Calculated properties

The (110) surface of zinc-blende AlAs (F-43m) (6.1 Å film) was studied in PBE, where its calculated Eg^dir equals 0.590 eV. In the lab, bulk AlAs (cubic, F-43m) shows a smallest direct gap of 2.95 eV.
The (100) surface of RbNaLi2O2 (Pmn21) (6.9 Å film) was studied in SCAN, where its calculated Eg^dir equals 1.778 eV.
Within HSE06, HfSn4S10 (C2/m) is found to have a calculated Eg^dir of 1.901 eV.
The (100) facet of magnesium zinc oxide (MgZn₅O₆) (C2) (thickness t = 9.7 Å) was studied in PBEsol, where its calculated Eg^dir equals 1.476 eV.
A two-dimensional crystal of SnSSe (C2/m) (2 monolayers) was studied in PBE+D3, where its calculated Eg^dir equals 0.894 eV.
Within HSE06@PBE, the (101̄0) facet of aluminum gallium nitride (AlGa₅N₆) (P31m) (thickness t = 14.4 Å) is found to have a calculated Eg^dir of 3.195 eV.
The (010) facet of ordered Hf₀.₅Zr₀.₅O₂ (P2₁/m) (thickness t = 7.2 Å) was studied in PBEsol, where its calculated Eg^dir equals 3.562 eV.
Within vdW-DF-cx, a two-dimensional crystal of GeBi₂Te₄ (R3̄m) (2 monolayers) is found to have a calculated Eg^dir of 0.615 eV. Measurements on bulk GeBi2Te4 (R-3m) find a band gap of 0.18 eV.
Within PBEsol, the (100) surface of Sr2GaSbO6 (I4/m) (5.5 Å film) is found to have a calculated Eg^dir of 2.127 eV.
The (010) facet of RbBSe₃ (P2₁/c) (thickness t = 12.3 Å) was studied in HSE06@PBE, where its calculated Eg^dir equals 2.744 eV.
Within PBE0@PBE, the (110) facet of cubic ZnS (thickness t = 5.7 Å) is found to have a calculated Eg^dir of 4.398 eV. When bulk ZnS (sphalerite, F-43m) is measured, the band gap is 3.6 eV.
zinc-blende InP was studied in PBE0@PBE, where its calculated Eg^dir equals 1.761 eV. Experiment gives InP (F-43m) a band gap of 1.35 eV (cubic (-43m)).
Al₄As₃F₃ (Cm) was studied in HSE06@PBE, where its calculated Eg^dir equals 2.735 eV.
Within LDA, a two-dimensional crystal of gallium telluride (GaTe) (R3m) (2 monolayers) is found to have a calculated Eg^dir of 1.354 eV. Measurements on GaTe (P63/mmc) find a smallest direct gap of 1.45 eV (film, optical transmission).
ordered Hf₀.₇₅Zr₀.₂₅S₂ (P3̄m1) was studied in WC, where its calculated Eg^dir equals 0.829 eV.
The (110) facet of anatase-type ZrO₂ (thickness t = 7.1 Å) was studied in HSE06@PBE, where its calculated Eg^dir equals 5.248 eV. As measured, bulk ZrO2 (monoclinic, P21/c) has a smallest direct gap of 5.3 eV (electron energy loss spectroscopy).